compound  symmetry  functional  remark  result  lab value
strontium fluoride  P$\bar{6}$2m  r²SCAN  -  highest lattice vibrational frequency 415 1/cm; ω$_{LO}$,max at Γ 415 1/cm; mean vibrational frequency 213 1/cm; Debye temperature from the first moment of the phonon density of states 408 K; max. phononic bandgap width 0 1/cm; zero-point energy (ZPE) 39.5 meV/atom  SrF2 (Fm-3m): Debye temperature = 380 K (from elastic constants, ultrasonic elastic constants at low temperature); SrF2 (fluorite, Fm-3m): zone-centre LO phonon = 381 cm⁻¹ (298 K)
BaB$_2$C$_2$  I4/mcm  r²SCAN  may be too low, without LO-TO splitting  highest lattice vibrational frequency 1222 1/cm  -
GePO3F  No. 14  r2SCAN+rVV10  -  highest lattice vibrational frequency 1216 1/cm; ω$_{LO}$,max at Γ 1216 1/cm; mean vibrational frequency 451 1/cm; Debye temperature from the first moment of the phonon density of states 865 K; max. phononic bandgap width 256 1/cm; zero-point energy (ZPE) 83.9 meV/atom  -
BiAsO$_3$  P2$_1$/c  r²SCAN  -  highest lattice vibrational frequency 790 1/cm; ω$_{LO}$,max at Γ 790 1/cm; mean vibrational frequency 303 1/cm; Debye temperature from the first moment of the phonon density of states 581 K; max. phononic bandgap width 58 1/cm; zero-point energy (ZPE) 56.3 meV/atom  -
K$_2$Co(H$_2$P$_2$O$_7$)$_2$·2H$_2$O  P$\bar{1}$  r2SCAN+U  -  highest lattice vibrational frequency 3458 1/cm; ω$_{LO}$,max at Γ 3458 1/cm; mean vibrational frequency 772 1/cm; Debye temperature from the first moment of the phonon density of states 1481 K; max. phononic bandgap width 865 1/cm; zero-point energy (ZPE) 143.6 meV/atom  -
lanthanum oxysulfate  C2/c  r²SCAN  -  highest lattice vibrational frequency 1206 1/cm; ω$_{LO}$,max at Γ 1205 1/cm; mean vibrational frequency 409 1/cm; Debye temperature from the first moment of the phonon density of states 785 K; max. phononic bandgap width 332 1/cm; zero-point energy (ZPE) 76.1 meV/atom  Debye temperature = 360 K (powder, calorimetric, common value for Y, La and Eu compounds, +/-50 K, heat-pulse calorimetry)
β-zinc oxalate  -  r²SCAN  -  highest lattice vibrational frequency 1761 1/cm; ω$_{LO}$,max at Γ 1761 1/cm; mean vibrational frequency 609 1/cm; Debye temperature from the first moment of the phonon density of states 1168 K; max. phononic bandgap width 414 1/cm; zero-point energy (ZPE) 113.2 meV/atom  -
Bi2ScInO6  R3  r²SCAN  -  highest lattice vibrational frequency 645 1/cm; mean vibrational frequency 290 1/cm; Debye temperature from the first moment of the phonon density of states 556 K; max. phononic bandgap width 53 1/cm; zero-point energy (ZPE) 53.9 meV/atom; heat capacity per unit mass at constant volume and 298 K 0.306 kJ/(kg K)  -